HSE06 predicts that RbLi2ScAs2 (space group P-3m1) (on the lattice of RbLi2ScSb2) has a calculated smallest direct gap of 1.534 eV.
HSE12s gives Ir3Ni (space group Pm-3m) (remark: doubtful) a bulk modulus of 346 GPa.
AK13 gives As2SSe2 (space group C2/m) a hole mass (harmonic mean over directions) of 0.638 m_e.
BEEF-vdW gives LaLu2F3At6 (space group Cm) a calculated smallest direct gap of 2.031 eV.
PBEsol predicts that Ba2Mg (space group I4/mmm) has a volume of 46 Å³ per atom.
r2SCAN gives IrBa (space group P63/mmc) (remark: doubtful) a resistivity from phonons at 300 K (in the basal plane) of 76.26 μΩ cm, a resistivity from phonons at 300 K (along c) of 3.142 μΩ cm, an electron-phonon coupling constant λ of 0.415 and an electrons' mean free path at 300 K of 17.36 nm.
HSEsol gives Zn3ZrSc2 (space group P4/mmm) a density of states within about 0.2 eV of the Fermi level of 0.520 states/eV per atom.
HSE06 gives Ga3AlP2Sb2 (space group Amm2) a calculated smallest direct gap of 0.912 eV.
Measurements on PbSe0.5Te0.5 (alloy, Fm-3m) find a band gap of 0.3 eV (300 K, optical gap). LDA predicts that ordered PbSe0.5Te0.5 (space group R-3m) has a calculated smallest direct gap of 0.492 eV.
HSE06+D3(BJ) predicts that PdPtSe4 (space group C2/m) (biaxially strained by -0.75% in the (100) plane) has a calculated band gap of 0.0 eV.
PBEsol gives InZn4La (space group Cmmm) an energy of formation of -0.3 eV per atom.
LDA predicts that CuLuO2 (space group P63/mmc) (biaxially strained by -1.5% in the (10-10) plane) has a calculated smallest direct gap of 2.497 eV.
PET-MAD-S 1.6 (machine-learned potential) gives Mo4WNb (space group P3m1) a shear modulus (Hill average) of 84.91 GPa, a Young's modulus (Hill average) of 219.8 GPa, an elastic constant C11 of 288.8 GPa, an elastic constant C12 of 122.6 GPa, an elastic constant C13 of 123.7 GPa and an elastic constant C33 of 284.0 GPa.
HSE06 predicts that Mg2SnGeN4 (space group I-4) has an elastic Debye temperature of 568.9 K.
PBEsol gives Rb4IBr3F4 (space group Amm2) a volume of 27 Å³ per atom.
HSE06 predicts that LaIr3Pt2 (space group P6/mmm) (on the lattice of LaIr3Ni2) has a calculated band gap of 0.0 eV.
r²SCAN+SOC predicts that ordered Zr2As0.5P0.5 (space group Imma) has an energy of formation of -1.0 eV per atom.
PBEsol predicts that ordered Ge0.5Si3.5C (space group R3m) (biaxially strained by -2% in the (0001) plane) has a lowest optical phonon at the zone centre (negative if imaginary) of 69.07 cm⁻¹.
r2SCAN gives CuNaKAs (space group Ama2) a hole mass (harmonic mean over directions) of 0.957 m_e, a highest zone-centre vibration of the computed cell of 287.1 cm⁻¹ and an energy of mixing from Na2CuAs and K2CuAs in the Cmcm structure of 35.58 meV/atom.
PBEsol gives Zn3HgMg2Se6 (space group P3m1) a lowest optical phonon at the zone centre (negative if imaginary) of 21.11 cm⁻¹, a mean lattice thermal conductivity at 300 K of 2.703 W/(m K), a lattice thermal conductivity across the c axis at 300 K of 3.570 W/(m K) and a mean lattice thermal conductivity at 300 K with a single isotope of each element of 2.804 W/(m K).
PBEsol gives In4AlSb5 (space group I-4m2) a lowest optical phonon at the zone centre (negative if imaginary) of 34.01 cm⁻¹.
HSE06+D3(BJ) gives vulcanite CuTe (space group Pmmn) (biaxially strained by +1.5% in the (001) plane) (remark: doubtful) a density of states within about 0.2 eV of the Fermi level of 0.314 states/eV per atom and a mean Fermi velocity of 7.873 10⁵ m/s.
r2SCAN gives ZnNi2Y (space group R-3m) a resistivity at 300 K of 15 μΩ cm.
r²SCAN+D3(BJ)-ATM predicts that rhombohedral BiBa2SbO6 has a mean electronic relative permittivity of 4.891, a long-wavelength refractive index (mean over directions) of 2.212 and a birefringence (extraordinary less ordinary index) of -0.032.